Computed values

Within r2SCAN+U+rVV10, CaFe2O4 in Cmcm is found to have a cell volume per atom of 10.6 Å^3/atom.

Within DFT-PBEsol, tetragonal HfNi₂Rh in P4/mmm is found to have a cell volume per atom of 13.3 Å^3/atom.

rhombohedral Mn₇F₁₆ in R-3 was studied in r2SCAN+U, where its cell volume per atom equals 13.6 Å^3/atom.

Measurements on CO2 (Pa-3) find a volume of 14.82 Å³/atom (150 K, diffraction). rhombohedral CO₂ (carbon dioxide) in R-3c was studied in r2SCAN+rVV10, where its cell volume per atom equals 13.5 Å^3/atom.